Relaxed structures from a DFT study of InAs (F-43m) with Ga on 1.56% of the In sites (2.8×10²⁰ cm⁻³); periodic array of neutral dopants, at the undoped r2SCAN+rVV10 lattice

They can include metastable forms, forms that only their symmetry keeps from distorting, and reference structures, such as a clean host or a free molecule. Many lattices were held, and may come from another functional.

A doped cell (64 As, 1 Ga and 63 In atoms), relaxed in r2SCAN on the undoped crystal's lattice:
128
Lattice="0 12.1647 12.1647 12.1647 0 12.1647 12.1647 12.1647 0" pbc="T T T"
Ga 0 0 0
In 3.014 3.014 0
In 6.082 6.082 0.003
In 9.15 9.15 0
As 1.438 1.438 1.438
As 10.726 10.726 1.438
As 4.549 4.549 1.515
As 7.616 7.616 1.515
In 3.014 0 3.014
In 0 3.014 3.014
In 6.079 3.041 3.041
In 3.041 6.079 3.041
In 9.124 6.086 3.041
In 6.086 9.124 3.041
In 12.164 9.15 3.014
In 9.15 12.164 3.014
As 4.549 1.515 4.549
As 1.515 4.549 4.549
As 10.649 7.616 4.549
As 7.616 10.649 4.549
As 7.603 4.562 4.562
As 4.562 7.603 4.562
As 13.685 10.644 4.561
As 10.644 13.685 4.561
In 6.082 0.003 6.082
In 3.041 3.041 6.079
In 9.124 3.041 6.086
In 0.003 6.082 6.082
In 6.082 6.082 6.082
In 12.162 6.082 6.082
In 3.041 9.124 6.086
In 9.124 9.124 6.079
In 15.206 9.124 6.082
In 6.082 12.162 6.082
In 12.165 12.165 6.083
In 9.124 15.206 6.082
As 7.616 1.515 7.616
As 10.649 4.549 7.616
As 4.562 4.562 7.603
As 1.515 7.616 7.616
As 7.603 7.603 7.603
As 13.683 7.603 7.603
As 4.549 10.649 7.616
As 10.644 10.644 7.603
As 16.727 10.646 7.603
As 7.603 13.683 7.603
As 13.686 13.686 7.603
As 10.646 16.727 7.603
In 6.086 3.041 9.124
In 3.041 6.086 9.124
In 9.124 6.079 9.124
In 15.206 6.082 9.124
In 6.079 9.124 9.124
In 12.164 9.124 9.124
In 18.247 9.124 9.124
In 9.124 12.164 9.124
In 15.205 12.165 9.124
In 6.082 15.206 9.124
In 12.165 15.205 9.124
In 9.124 18.247 9.124
In 9.15 0 9.15
In 12.164 3.014 9.15
In 0 9.15 9.15
In 3.014 12.164 9.15
As 7.616 4.549 10.649
As 13.685 4.561 10.644
As 4.549 7.616 10.649
As 10.644 7.603 10.644
As 16.727 7.603 10.646
As 7.603 10.644 10.644
As 13.685 10.644 10.644
As 19.768 10.644 10.644
As 4.561 13.685 10.644
As 10.644 13.685 10.644
As 16.727 13.686 10.644
As 7.603 16.727 10.646
As 13.686 16.727 10.644
As 10.644 19.768 10.644
As 10.726 1.438 10.726
As 1.438 10.726 10.726
In 9.15 3.014 12.164
In 6.082 6.082 12.162
In 12.165 6.083 12.165
In 9.124 9.124 12.164
In 15.205 9.124 12.165
In 3.014 9.15 12.164
In 6.083 12.165 12.165
In 12.165 12.165 12.165
In 18.247 12.165 12.165
In 9.124 15.205 12.165
In 15.205 15.205 12.164
In 12.165 18.247 12.165
As 10.644 4.561 13.685
As 7.603 7.603 13.683
As 13.686 7.603 13.686
As 4.561 10.644 13.685
As 10.644 10.644 13.685
As 16.727 10.644 13.686
As 7.603 13.686 13.686
As 13.685 13.685 13.685
As 19.768 13.685 13.685
As 10.644 16.727 13.686
As 16.727 16.727 13.683
As 13.685 19.768 13.685
In 9.124 6.082 15.206
In 6.082 9.124 15.206
In 12.165 9.124 15.205
In 9.124 12.165 15.205
In 15.205 12.164 15.205
In 12.164 15.205 15.205
In 18.247 15.206 15.206
In 15.206 18.247 15.206
As 10.646 7.603 16.727
As 7.603 10.646 16.727
As 13.686 10.644 16.727
As 10.644 13.686 16.727
As 16.727 13.683 16.727
As 13.683 16.727 16.727
As 19.768 16.726 16.726
As 16.726 19.768 16.726
In 9.124 9.124 18.247
In 12.165 12.165 18.247
In 15.206 15.206 18.247
In 18.247 18.247 18.247
As 10.644 10.644 19.768
As 13.685 13.685 19.768
As 16.726 16.726 19.768
As 19.768 19.768 19.768
